First-principles data

r2SCAN gives BaCaAuAg (F-43m) an EPC constant λ of 0.578 and an average distance an electron travels between collisions at 300 K of 4.631 nm.
PET-OMAD-S (machine-learned potential) gives wurtzite InAs (P6_3mc) ((0001)-plane biaxial strain: -3%) an atomic volume of 27 Å³/atom. Measurements on unstrained InAs (F-43m) find a volume of 27.79 Å³/atom (diffraction).
PBEsol predicts that MgAgInSe3 (Cm) has an atomic volume of 27 Å³/atom.
PBEsol gives Ga4AsPSb2 (I-4) (under uniaxial strain of +1% in the [100] direction) (remark: without LO-TO splitting) a highest optical phonon frequency at Γ of 338 cm^-1.
LDA predicts that Na2Mg2PAs (P4mm) has a CBM effective mass of 0.14 m₀.
rVV10 predicts that CaRe2O8 (P-3m1) has a K0 of 25 GPa.
MACE-MPA-0 (machine-learned potential) gives Cu2ZnSiS2Se2 (Fmm2) ((001)-plane biaxial strain: -3%) an atomic volume of 20 Å³/atom.
PBEsol predicts that InAl2NP2 (P3m1) (at a pressure of 4 GPa) has a wavenumber of the lowest-lying optical phonon at the Brillouin zone centre (negative if imaginary) of 64.83 cm^-1.
r2SCAN+D3(BJ) predicts that La4Sb2S3 (P-3m1) has a wavenumber of the lowest-lying optical phonon at the Brillouin zone centre (negative if imaginary) of 29.36 cm^-1.
PET-MAD-S 1.6+D3(BJ) (machine-learned potential) predicts that monoclinic AgCNS (at a pressure of 4 GPa) has an atomic volume of 15 Å³/atom. In experiments on AgCNS (C2/c) at ambient pressure, the volume is 18.00 Å³/atom (293 K, diffraction).
MS1 predicts that Li2Pd3O4 (Immm) has a formation energy from the elements of -1.1 eV/atom.
r2SCAN predicts that ordered HgS0.75Se0.25 (I4/mmm) (using the Cd4S3Se cell parameters) has a wavenumber of the lowest-lying optical phonon at the Brillouin zone centre (negative if imaginary) of 41.65 cm^-1.
HSE06 gives In6N2P3As (P3m1) a formation energy from the elements of 0.0 eV/atom.
HSE06 predicts that HfTiOS (R3m) has a computed band gap Eg of 0.0 eV.
r2SCAN gives CrB-type YGe (Cmcm) a mass density of 5.901 g cm⁻³, an average nearest-neighbor distance of 2.828 Å and an average distance from Ge to its 9 nearest neighbors of 2.962 Å.
r2SCAN predicts that ZrTiNi (P4/nmm) (using the ZrTiPd cell parameters) has a N(E) within ~0.2 eV of EF of 1.093 states/eV per atom.
HSE06 predicts that HfTi2Sn (Pmmm) has an atomic volume of 19 Å³/atom.
HISS predicts that Ca2NiPd (Immm) has a computed band gap Eg of 0.0 eV.
PBEsol gives WCu5 (P-62m) (remark: doubtful) an intraband plasma energy for polarisation parallel to the c axis of 3.092 eV.
PBEsol predicts that orthorhombic LaGaO3 (shear strain of +2.4% between the [100] and [010] directions) has a wavenumber of the lowest-lying optical phonon at the Brillouin zone centre (negative if imaginary) of 68.66 cm^-1, a direction-averaged optical dielectric constant of 5.081 and a zero-frequency electronic refractive index (directional average) of 2.254.
r2SCAN predicts that ordered Mg0.25Zn0.75O (P-43m) (ε = -4.5% along [001], all other strain components zero) has an E(ε) − E(0) of 13.38 meV/atom and a longitudinal stress in uniaxial tension (+) or compression (−) of -7.934 GPa.
HSE06 gives Sr2HgO2Cl2 (C2/m) a computed band gap Eg of 5.0 eV.
HISS predicts that Fr2BaSrF6 (Fm-3m) (-2% biaxial strain in the (111) plane) has a wavenumber of the lowest-lying optical phonon at the Brillouin zone centre (negative if imaginary) of -62.03 cm^-1.
PBEsol gives AgCu (I4_1/amd) an atomic volume of 14 Å³/atom.